## monoclinic Rb3Nb2AsSe11 in #9, on the r2SCAN+rVV10 structure
B3LYP results
computed lowest direct bandgap: 2.43 eV

## chalcopyrite CdSiAs2 in #122
r²SCAN results
volume: 24 A^3/atom

## orthorhombic perovskite NdScO3, on the r2SCAN structure
r2SCAN0 results
remark: 4f levels left out
computed lowest direct bandgap: 7.30 eV
experiment: NdScO3 (Pnma): optical gap 5.52 eV (extrapolated as a direct edge, at an unstated temperature, by spectroscopic ellipsometry, on a film)

## rutile IrO2
HSEsol results
volume: 10 A^3/atom
experiment: volume 10.68 Å³/atom (diffraction)

## orthorhombic CrAs
SCAN results
isotropic modulus of rigidity: 71.2 GPa
isotropic Young's modulus: 175 GPa
polycrystalline Poisson's ratio ν: 0.228
c11: 192 GPa
c12: 73.4 GPa
c13: 72.5 GPa

## Pb4(BO3)2(SO4) in P21/c
r²SCAN results
lattice constant a: 6.983 Å
b-axis length: 15.913 Å
lattice constant c: 9.572 Å
unit-cell angle β: 109.64 °

## triclinic K2Mo2O7 in #2
r2SCAN+D3 results
clamped-ion dielectric permittivity ε(∞): 3.22

## monoclinic KCu3S2 in #12
AM05 results
lattice constant a: 14.382 Å
b-axis length: 3.831 Å
lattice constant c: 8.231 Å
unit-cell angle β: 113.04 °
experiment: a = 14.773, b = 3.946, c = 8.182 Å (single crystal, X-ray diffraction, on the paper's own axes)